When B2 ZrRu (Pm-3m) is calculated with GGA-PBE, the bulk resistivity × MFP, directional mean is 15.63 10⁻¹⁶ Ω m². When PdPtSn2 (P-3m1) is calculated with r²SCAN, the bulk resistivity × MFP, directional mean is 9.989 10⁻¹⁶ Ω m², the ρλ figure of merit for basal-plane transport is 8.133 10⁻¹⁶ Ω m², the ρ × λ parallel to the c axis is 18.38 10⁻¹⁶ Ω m², the Voigt-Reuss-Hill Poisson ratio ν_VRH is 0.361, the longitudinal sound velocity vl (polycrystalline) is 4.047 km s⁻¹ and the transverse elastic wave velocity in the polycrystal is 1.889 km s⁻¹. When HfWN (P3m1) is calculated with r²SCAN, the bulk resistivity × MFP, directional mean is 12.98 10⁻¹⁶ Ω m², the ρλ figure of merit for basal-plane transport is 13.33 10⁻¹⁶ Ω m², the ρ × λ parallel to the c axis is 12.33 10⁻¹⁶ Ω m², the Voigt-Reuss-Hill Poisson ratio ν_VRH is 0.281, the longitudinal sound velocity vl (polycrystalline) is 5.367 km s⁻¹ and the transverse elastic wave velocity in the polycrystal is 2.963 km s⁻¹. When Ag2CuIn (P-6m2) is calculated with GGA-PBEsol, the bulk resistivity × MFP, directional mean is 10.94 10⁻¹⁶ Ω m², the ρλ figure of merit for basal-plane transport is 11.44 10⁻¹⁶ Ω m², the ρ × λ parallel to the c axis is 10.07 10⁻¹⁶ Ω m², the Voigt-Reuss-Hill Poisson ratio ν_VRH is 0.372, the longitudinal sound velocity vl (polycrystalline) is 3.740 km s⁻¹ and the transverse elastic wave velocity in the polycrystal is 1.688 km s⁻¹. When TiS (titanium(II) sulfide) (P4/nmm) is calculated with GGA-PBEsol, the bulk resistivity × MFP, directional mean is 8.305 10⁻¹⁶ Ω m², the ρλ figure of merit for basal-plane transport is 5.930 10⁻¹⁶ Ω m², the ρ × λ parallel to the c axis is 41.68 10⁻¹⁶ Ω m², the Voigt-Reuss-Hill Poisson ratio ν_VRH is 0.281, the longitudinal sound velocity vl (polycrystalline) is 6.182 km s⁻¹ and the transverse elastic wave velocity in the polycrystal is 3.410 km s⁻¹. When hexagonal niobium diboride is calculated with r²SCAN, the bulk resistivity × MFP, directional mean is 6.013 10⁻¹⁶ Ω m², the ρλ figure of merit for basal-plane transport is 6.112 10⁻¹⁶ Ω m², the ρ × λ parallel to the c axis is 5.825 10⁻¹⁶ Ω m², the Voigt-Reuss-Hill Poisson ratio ν_VRH is 0.211, the longitudinal sound velocity vl (polycrystalline) is 9.182 km s⁻¹ and the transverse elastic wave velocity in the polycrystal is 5.558 km s⁻¹. When Nb (Im-3m) is calculated with r²SCAN, the bulk resistivity × MFP, directional mean is 3.967 10⁻¹⁶ Ω m². In experiments on Nb (Im-3m), the product of resistivity and mean free path is 3.7 10⁻¹⁶ Ω m² (the empirical constant of Goodman and Kuhn). When ordered NbAs0.5P0.5 (P-6m2) is calculated with r²SCAN, the bulk resistivity × MFP, directional mean is 49.00 10⁻¹⁶ Ω m², the ρλ figure of merit for basal-plane transport is 66.12 10⁻¹⁶ Ω m², the ρ × λ parallel to the c axis is 32.28 10⁻¹⁶ Ω m², the Voigt-Reuss-Hill Poisson ratio ν_VRH is 0.241, the longitudinal sound velocity vl (polycrystalline) is 6.762 km s⁻¹ and the transverse elastic wave velocity in the polycrystal is 3.951 km s⁻¹. We ran GGA-PBEsol on VNbCN (P3m1) and found that its bulk resistivity × MFP, directional mean is 9.798 10⁻¹⁶ Ω m², its ρλ figure of merit for basal-plane transport is 9.916 10⁻¹⁶ Ω m², its ρ × λ parallel to the c axis is 9.570 10⁻¹⁶ Ω m², its Voigt-Reuss-Hill Poisson ratio ν_VRH is 0.292, its longitudinal sound velocity vl (polycrystalline) is 8.493 km s⁻¹ and its transverse elastic wave velocity in the polycrystal is 4.599 km s⁻¹. When HfMoCP (P3m1) is calculated with GGA-PBEsol, the bulk resistivity × MFP, directional mean is 17.91 10⁻¹⁶ Ω m², the ρλ figure of merit for basal-plane transport is 12.70 10⁻¹⁶ Ω m², the ρ × λ parallel to the c axis is 99.32 10⁻¹⁶ Ω m², the Voigt-Reuss-Hill Poisson ratio ν_VRH is 0.263, the longitudinal sound velocity vl (polycrystalline) is 6.282 km s⁻¹ and the transverse elastic wave velocity in the polycrystal is 3.563 km s⁻¹. When TiAgAl2 (P4/mmm) is calculated with GGA-PBEsol, the bulk resistivity × MFP, directional mean is 13.93 10⁻¹⁶ Ω m², the ρλ figure of merit for basal-plane transport is 17.19 10⁻¹⁶ Ω m², the ρ × λ parallel to the c axis is 10.10 10⁻¹⁶ Ω m², the Voigt-Reuss-Hill Poisson ratio ν_VRH is 0.270, the longitudinal sound velocity vl (polycrystalline) is 6.104 km s⁻¹ and the transverse elastic wave velocity in the polycrystal is 3.428 km s⁻¹. When TiMoN (P3m1) is calculated with r²SCAN, the bulk resistivity × MFP, directional mean is 10.93 10⁻¹⁶ Ω m², the ρλ figure of merit for basal-plane transport is 11.39 10⁻¹⁶ Ω m², the ρ × λ parallel to the c axis is 10.10 10⁻¹⁶ Ω m², the Voigt-Reuss-Hill Poisson ratio ν_VRH is 0.276, the longitudinal sound velocity vl (polycrystalline) is 7.649 km s⁻¹ and the transverse elastic wave velocity in the polycrystal is 4.257 km s⁻¹. When ZrAu2 (I4/mmm) is calculated with GGA-PBEsol, the bulk resistivity × MFP, directional mean is 30.67 10⁻¹⁶ Ω m², the ρλ figure of merit for basal-plane transport is 27.00 10⁻¹⁶ Ω m², the ρ × λ parallel to the c axis is 42.13 10⁻¹⁶ Ω m² and the Voigt-Reuss-Hill Poisson ratio ν_VRH is 0.399. We ran r²SCAN on RuIrAgCu (P3m1) and found that its bulk resistivity × MFP, directional mean is 7.300 10⁻¹⁶ Ω m², its ρλ figure of merit for basal-plane transport is 5.876 10⁻¹⁶ Ω m², its ρ × λ parallel to the c axis is 14.16 10⁻¹⁶ Ω m², its Voigt-Reuss-Hill Poisson ratio ν_VRH is 0.323, its longitudinal sound velocity vl (polycrystalline) is 4.819 km s⁻¹ and its transverse elastic wave velocity in the polycrystal is 2.462 km s⁻¹. When IrCuAl2 (P4/mmm) is calculated with GGA-PBEsol, the bulk resistivity × MFP, directional mean is 12.61 10⁻¹⁶ Ω m², the ρλ figure of merit for basal-plane transport is 16.80 10⁻¹⁶ Ω m², the ρ × λ parallel to the c axis is 8.407 10⁻¹⁶ Ω m², the Voigt-Reuss-Hill Poisson ratio ν_VRH is 0.302, the longitudinal sound velocity vl (polycrystalline) is 5.448 km s⁻¹ and the transverse elastic wave velocity in the polycrystal is 2.900 km s⁻¹. When MoCo2Al (P4/mmm) is calculated with GGA-PBEsol, the bulk resistivity × MFP, directional mean is 12.73 10⁻¹⁶ Ω m², the ρλ figure of merit for basal-plane transport is 12.24 10⁻¹⁶ Ω m², the ρ × λ parallel to the c axis is 13.85 10⁻¹⁶ Ω m², the Voigt-Reuss-Hill Poisson ratio ν_VRH is 0.246, the longitudinal sound velocity vl (polycrystalline) is 7.131 km s⁻¹ and the transverse elastic wave velocity in the polycrystal is 4.137 km s⁻¹.